First-principles data

PET-MAD-S 1.6 (machine-learned potential) gives NaLiAg₂Cl₄ (sodium lithium silver chloride) (space group Pmm2) a highest zone-centre vibration of the computed cell of 230.4 cm⁻¹ and an energy of mixing from NaAgCl2 and LiAgCl2 in the Pmmn structure of 8.806 meV/atom.
DFT (r2SCAN) gives a neutral Si vacancy (V(Si)) (site 5 of 5) in CSi₉ (space group I4̄m2) (50-atom cell, C-rich) (remark: doubtful: it includes the strain energy of another functional's geometry) a defect formation energy of 2.75 eV.
As measured, undoped WO3 (phase not stated) has a band gap of 2.8 eV (indirect, approximate). DFT-PBEsol gives a neutral O vacancy (V(O)) (next to 1 W) in tetragonal WO₃ (space group P4/nmm) (32-atom cell) a calculated widest gap near the Fermi level of 0.733 eV and a calculated gap between filled and empty levels of 0.000 eV.
When SbSeI (Pnma) is measured, the optical gap is 1.7 eV (from a Tauc plot for direct transitions, at an unstated temperature, by diffuse reflectance, on a powder). r2SCANh predicts that SbSeI (space group Pnma) has a calculated widest gap near the Fermi level of 2.049 eV and a calculated gap between filled and empty levels of 2.049 eV.
hybrid DFT (HSE06) gives a neutral S vacancy (V(S)) in a sheet of WS₂ (tungsten sulfide) (36-atom cell) a calculated widest gap near the Fermi level of 1.888 eV and a calculated gap between filled and empty levels of 1.888 eV.
DFT-PBE predicts that a neutral Cd vacancy (V(Cd)) (site 5 of 5) in MgCd₅S₃Se₃ (space group P3m1) (36-atom cell) (remark: doubtful: the moment doesn't fit the electron count, so bands are partly filled on this k-mesh) has a net spin moment of the cell of 1.536 μB and a largest spin moment on one atom of 0.204 μB.
r2SCAN+D3(BJ)-ATM gives the (112̄0) surface plane of Li₂TaNbO₆ (lithium tantalum niobium oxide) (space group R3̄) (5.2 Å film) an electron affinity of 3.35 eV.
DFT-PBE gives PtCuO₂ (platinum copper oxide) (space group Pmna) a density of states within about 0.2 eV of the Fermi level of 0.536 states/eV per atom.
DFT-PBE gives the (010) surface plane of TiSi (titanium silicide) (space group Cmmm) (6.3 Å film) a work function of 3.57 eV.
In experiments on AlN (wurtzite, P63mc), the electron affinity is 1.9 eV (298 K). DFT-PBE predicts that the (101̄0) surface plane of AlN (aluminum nitride) (13.6 Å film) has an electron affinity of 2.95 eV.
DFT-PBE gives the (11-20) surface of 1H-CaAlSi (space group P-6m2) (10.5 Å film) (remark: doubtful: it includes the strain energy of another functional's geometry) a surface energy of 0.99 J/m2.
MACE-MPA-0 (machine-learned potential) gives the (100) surface plane of GaAlO₃ (gallium aluminum oxide) (space group Pmn2₁) (10.7 Å film) (remark: doubtful: the cells may differ in a second way, such as a distortion that only some of them made, so their differences needn't come from the stated change) a surface energy of 1.04 J/m2.